Simulation summary

NiBe (space group Pm-3m), no spin by r2SCAN -> shear modulus 70.8 GPa, Young's modulus 190 GPa; vs experimental value: NiBe (Pm-3m): Young's modulus 186 GPa
Li4Al3Sb2Te2I3 (space group I-4m2) by r²SCAN+rVV10 -> shear modulus 12 GPa, Young's modulus 33 GPa
Cd3In3As2PSe3 (space group Pmm2) by r2SCAN -> shear modulus 22 GPa, Young's modulus 58 GPa
Ni17Rh2O20 (space group P-1) by r2SCAN -> shear modulus 94 GPa, Young's modulus 244 GPa
Cu4S3 (space group P2_12_12) by r2SCAN -> shear modulus 28 GPa, Young's modulus 76 GPa
Ag3ScSb2S6 (space group R3) by r²SCAN+rVV10 -> shear modulus 11 GPa, Young's modulus 29 GPa
PtRhTe3 (space group P6_3mc) by r²SCAN+rVV10 -> shear modulus 35 GPa, Young's modulus 91 GPa
OsRh31Ge16 (space group Pm) by r2SCAN -> shear modulus 64 GPa, Young's modulus 174 GPa
Sr3Cl2F4 (space group P4/nmm) by r²SCAN+rVV10 -> shear modulus 32 GPa, Young's modulus 82 GPa
Na6VO4(O2)2 (space group P21/m) by r2SCAN -> shear modulus 18 GPa, Young's modulus 47 GPa
Mn12Tl3Al14 (space group P4/mmm) by r2SCAN -> shear modulus 38 GPa, Young's modulus 96 GPa
Ti2Fe4GeSi (space group P4/mmm) by PBEsol -> shear modulus 149 GPa, Young's modulus 371 GPa